DFT (LDA) run on BaSrPb2O6 (Fm-3m) finished: bulk modulus = 131 GPa
DFT (PBEsol) run on Ga3P2As (P3m1), on the lattice of In3P2As finished: bulk modulus = 21 GPa
MACE-MPA-0 (machine-learned potential) run on InSc2AlN4 (P3m1) finished: bulk modulus = 142 GPa
PET-MAD-S 1.6+D3(BJ) (machine-learned potential) run on In5Ga3Se6S2 (P3m1) finished: bulk modulus = 32 GPa
PET-MAD-S 1.6 (machine-learned potential) run on delafossite CuGaO2 (R-3m) finished: bulk modulus = 168 GPa; vs measured: bulk modulus = 202 GPa (delafossite, powder)
MACE-MPA-0 (machine-learned potential) run on CoNi2TeO6 (R3, no. 146) finished: bulk modulus = 170 GPa
WC run on face-centered cubic Al finished: bulk modulus = 85 GPa; vs measured: bulk modulus = 75.5 GPa (293 K)
DFT (LDA) run on RbO3Cl (R3m, no. 160) finished: bulk modulus = 28 GPa
DFT (PBE) run on fcc Co finished: bulk modulus = 222 GPa; vs measured: bulk modulus = 182 GPa (300 K)
DFT (PBE) run on GeC7 (P-43m) finished: bulk modulus = 319 GPa
SevenNet-l3i5 (machine-learned potential) run on MgCdZn2O4 (P1, no. 1), P1 order with 73% unlike pairs finished: bulk modulus = 114 GPa
PET-OMAD-S (machine-learned potential) run on rocksalt MgO finished: bulk modulus = 163 GPa; vs measured: bulk modulus = 159.9 GPa (isothermal, acoustic)
SevenNet-l3i5 (machine-learned potential) run on cubic PbTiO3 finished: bulk modulus = 169 GPa; vs measured: PbTiO3 (P4mm): bulk modulus = 81.56 GPa
optB88-vdW run on 1T-HfS2 (P-3m1) finished: bulk modulus = 41 GPa; vs measured: bulk modulus = 31.9 GPa
PET-OMAD-S (machine-learned potential) run on In2BP2As (Imm2) finished: bulk modulus = 78 GPa
SevenNet-0+D3(BJ) (machine-learned potential) run on In6AlPAs6 (Cm, no. 8) finished: bulk modulus = 53 GPa
PET-MAD-S 1.6 (machine-learned potential) run on TiAs (Fm-3m, no. 225), on the lattice of ZrAs finished: bulk modulus = 58 GPa
DFT (PBEsol) run on NaMgSb (P4/nmm, no. 129), on the lattice of NaMgBi finished: bulk modulus = 23 GPa
MACE-MPA-0+D3(BJ) (machine-learned potential) run on Na2ZnSiO4 (C2221, no. 20) finished: bulk modulus = 72 GPa
PET-OMat-S (machine-learned potential) run on RuCo3Si8 (C2/m, no. 12) finished: bulk modulus = 157 GPa
DFT (PBEsol) run on rock-salt SrTe (Fm-3m) finished: bulk modulus = 36 GPa; vs measured: bulk modulus = 40 GPa
DFT (PBEsol) run on rutile TiO2 (P42/mnm, no. 136) finished: bulk modulus = 227 GPa; vs measured: bulk modulus = 216 GPa (rutile, isothermal)
DFT (PBEsol) run on ZrZn2Al (P4/mmm, no. 123), on the lattice of ZrZn2Ga finished: bulk modulus = 116 GPa
DFT (r2SCAN) run on ordered Sc0.75In0.25N (Pm-3m, no. 221) finished: bulk modulus = 206 GPa
PET-OMAD-S (machine-learned potential) run on TiNbGe2Si2 (C2) finished: bulk modulus = 141 GPa
DFT (r2SCAN) run on ReO3-type MoO3 (Pm-3m, no. 221) finished: bulk modulus = 230 GPa
PET-OMat-S (machine-learned potential) run on Nb4VN5 (P-6m2, no. 187) finished: bulk modulus = 315 GPa
PET-OMat-S (machine-learned potential) run on NaCu2 (Fd-3m, no. 227) finished: bulk modulus = 59 GPa
PET-OMAD-S (machine-learned potential) run on fluorite-type CuAl2 (Fm-3m, no. 225) finished: bulk modulus = 99 GPa; vs measured: CuAl2 (I4/mcm): bulk modulus = 113.4 GPa (4.2 K, ultrasonic pulse-echo)
MACE-MPA-0 (machine-learned potential) run on HfVN2 (P3m1) finished: bulk modulus = 243 GPa
optB86b-vdW run on diamond cubic Si finished: bulk modulus = 91 GPa; vs measured: bulk modulus = 99 GPa (experimental reference value)
PET-OMat-S (machine-learned potential) run on CuCo2 (C2/m) finished: bulk modulus = 177 GPa